Simulation summary

magnesium oxide was studied in SCAN, where its cell volume per atom equals 9.2 Å³/atom. In experiments on it, the volume is 9.34 Å³/atom (diffraction).
Within SevenNet-l3i5 (machine-learned potential), Pd in Fm-3m is found to have a cell volume per atom of 15.5 Å³/atom. In experiments on Pd (Fm-3m), the volume is 14.75 Å³/atom (diffraction).
InGa2As2Bi in P3m1, #156 was studied in PET-OMAD-S (machine-learned potential), where its cell volume per atom equals 27.1 Å³/atom.
bismuth oxysulfide in I4/mmm, #139 was studied in DFT-PBE, where its cell volume per atom equals 18.2 Å³/atom.
Within SevenNet-0+D3(BJ) (machine-learned potential), Ge2ZrTiO8 in I-4, #82 is found to have a cell volume per atom of 10.1 Å³/atom.
Within DFT-PBEsol, InAgRb2BrCl5 in I4mm, #107 is found to have a cell volume per atom of 28.1 Å³/atom.
titanium dioxide in Pnma, #62 was studied in Buckingham (force field) (remark: doubtful: it relaxed to a cell whose proportions differ from the given one's by over 8%), where its cell volume per atom equals 17.2 Å³/atom. In experiments on TiO2 (P42/mnm), the volume is 10.39 Å³/atom (diffraction).
Within DFT-PBE, Si3Ge5 in P-43m, #215 is found to have a cell volume per atom of 22.6 Å³/atom.
Within PET-OMAD-S (machine-learned potential), Ga4PN3 in Cm is found to have a cell volume per atom of 13.6 Å³/atom.
Within DFT-PBE, Ga2AsSb in P3m1, #156 is found to have a cell volume per atom of 26.9 Å³/atom.
Ni3Ga2Sb2 in C2/m was studied in DFT-PBE, where its cell volume per atom equals 17.3 Å³/atom.
Zn3Hg2MgO6 in C2, #5 was studied in DFT-PBEsol, where its cell volume per atom equals 13.5 Å³/atom.
silver indium telluride chalcopyrite was studied in DFT (LDA), where its cell volume per atom equals 32.0 Å³/atom. Measurements on it find a volume of 33.02 Å³/atom (diffraction).
Within DFT-PBEsol, Sr3SnHf2O9 in Cmmm is found to have a cell volume per atom of 13.6 Å³/atom.
AgKSb2S4 in C2, #5 was studied in DFT-PBE, where its cell volume per atom equals 29.5 Å³/atom.
In2GaAs3 in Cm was studied in DFT-PBEsol (remark: doubtful: it relaxed to a cell whose proportions differ from the given one's by over 8%), where its cell volume per atom equals 26.3 Å³/atom.
Within PET-MAD-S 1.6+D3(BJ) (machine-learned potential), titanium trisulfide in P21/m, #11 is found to have a cell volume per atom of 18.4 Å³/atom. As measured, it has a volume of 18.12 Å³/atom (293 K, diffraction).
HfSeTe in P-3m1 was studied in PBE+D3(BJ), where its cell volume per atom equals 26.5 Å³/atom.
orthorhombic antimony selenide was studied in PET-OMat-S+D3(BJ) (machine-learned potential), where its cell volume per atom equals 26.4 Å³/atom. In experiments on Sb2Se3 (Pnma), the volume is 27.09 Å³/atom (diffraction).
zinc-blende ZnS was studied in MACE-MPA-0 (machine-learned potential), where its cell volume per atom equals 20.2 Å³/atom. In experiments on ZnS (F-43m), the volume is 19.78 Å³/atom (diffraction).
PdPtSi in F-43m, #216 was studied in PET-OMat-S (machine-learned potential), where its cell volume per atom equals 15.7 Å³/atom.
Within DFT-PBEsol, Au in Fm-3m is found to have a cell volume per atom of 17.0 Å³/atom. Experimentally, it has a volume of 16.96 Å³/atom (diffraction).
Within MACE-MPA-0 (machine-learned potential), WTiCN in P3m1, #156 is found to have a cell volume per atom of 10.1 Å³/atom.
Within DFT-r2SCAN, Sn2Pb2Se3S in I4/mmm, #139 (remark: doubtful: the cell's symmetry or starting geometry may have kept it from a lower structure) is found to have a cell volume per atom of 27.7 Å³/atom.
Within PBE+D3(BJ), SnHfS2Se2 in P2/m, #10 is found to have a cell volume per atom of 23.8 Å³/atom.
Within PET-OMat-S (machine-learned potential), A15 Nb3Pb in Pm-3n is found to have a cell volume per atom of 19.5 Å³/atom. In the lab, it shows a volume of 18.96 Å³/atom (diffraction).
GaIn3P4 in Amm2, #38 was studied in PBE+D3(BJ), where its cell volume per atom equals 24.2 Å³/atom.
Within DFT-PBE, rock-salt ZrN in Fm-3m is found to have a cell volume per atom of 12.1 Å³/atom. In the lab, ZrN (Fm-3m) shows a volume of 11.99 Å³/atom (diffraction).
Within MACE-MPA-0 (machine-learned potential), GeSc2SeTe3 in Imm2 is found to have a cell volume per atom of 28.6 Å³/atom.
Within PET-OMAD-S (machine-learned potential), AlGa3As4 in P3m1, #156 is found to have a cell volume per atom of 22.8 Å³/atom.
InTe in R3m was studied in PET-MAD-S 1.6+D3(BJ) (machine-learned potential), where its cell volume per atom equals 35.2 Å³/atom. Measurements on InTe (Fm-3m) find a volume of 29.22 Å³/atom (diffraction).
Within DFT-PBE, Zn3Cd2S4Te in R3m, #160 is found to have a cell volume per atom of 24.2 Å³/atom.